First-principles data

TlAg₂AsS₄(010) [No. 23], 10.1 Å film | v2-sregTM | CBM depth below vacuum 4.15 eV
ZrSe₂ [No. 187], isolated sheet, 1 layer | DFT-LDA | CBM depth below vacuum 5.83 eV [experiment: ZrSe2 (P-3m1): electron affinity 5.02 eV ((001) face, photoemission threshold minus known band gap)]